DFT results

compound & symmetry & system & theory & remark & theoretical band gap [eV] & experiment \\
\hline
Li$_{2}$PbF$_{6}$ & P$\bar{3}$1m, trigonal & - & PBE0 & - & 6.34 & - \\
wurtzite-stannite Cu$_{2}$CdSiSe$_{4}$ & - & - & HSE06 & - & 1.62 & - \\
NbO2 & P21/c & - & HSE06 & - & 1.16 & NbO2 (I41/a): band gap = 0.88 eV \\
NaInSn$_{2}$ & P2$_{1}$2$_{1}$2$_{1}$, orthorhombic & start: r²SCAN & GW (G0W0 from r2SCAN) & - & 0.48 & - \\
beta-AgVO$_{3}$ & Cm, monoclinic & - & TASK & - & 1.83 & - \\
MgAl$_{2}$S$_{4}$ & P$\bar{3}$m1, trigonal & - & HSE06 & - & 2.99 & MgAl2S4 (Pnma): optical gap = 4.33 eV (at 13 K, by optical absorption, on a single crystal) \\
HgAlSbTe & R3m, rhombohedral & - & HSE06 & - & 0.96 & - \\
Ga2Se5 & I4/m & - & HSE06 with spin-orbit coupling & - & 2.26 & - \\
ordered Ga$_{0.5}$Al$_{0.5}$As$_{0.5}$P$_{0.5}$ & I2$_{1}$2$_{1}$2$_{1}$, orthorhombic & - & r2SCAN & - & 1.79 & - \\
zinc-blende BeSe & F$\bar{4}$3m, cubic & - & DD-r2SCANH with spin-orbit coupling & - & 3.92 & band gap = 4.3 eV (adamantine, 300 K) \\
Ag$_{2}$HgO$_{2}$ & P4$_{3}$2$_{1}$2, tetragonal & - & HSE06 & - & 1.46 & - \\
NaRh2O4 & Pnma & - & r2SCAN & - & 0.00 & - \\
BaReN$_{3}$ & C2/c, monoclinic & - & G0W0 with spin-orbit coupling & - & 3.01 & - \\
Ba4OF6 & P42/nmc & - & HSE06 & - & 5.03 & - \\
Rb$_{2}$GeS$_{3}$ & C2/m, monoclinic & - & HSE06 & - & 3.41 & - \\
CsHoCdTe$_{3}$ & Cmcm, orthorhombic & - & HSE06 & 4f levels left out & 2.19 & - \\
LaAgZnAs2 & P2/m & - & r2SCAN+rVV10 & - & 0.48 & - \\
BaHgSn & P6$_{3}$/mmc, hexagonal & - & r2SCAN+rVV10 & - & 0.00 & - \\
B1 LuN & - & - & HSE06 & - & 0.85 & band gap = 1.6 eV (rock-salt) \\
CaCu2O2 & Pnma & - & an optimally tuned hybrid with spin-orbit coupling & - & 3.34 & - \\
KTb$_{2}$CuTe$_{4}$ & Cmcm, orthorhombic & - & HSE06 & 4f levels left out & 1.19 & - \\
BaO$_{3}$ & Aea2, orthorhombic & - & HSE06 & - & 4.49 & - \\
Sr$_{3}$Al$_{3}$TaSi$_{2}$O$_{14}$ & P321, trigonal & - & HSE06 & - & 6.42 & - \\
ordered RaHf$_{0.75}$Ti$_{0.25}$O$_{3}$ & P4/mmm, tetragonal & - & G0W0 with spin-orbit coupling & - & 3.42 & - \\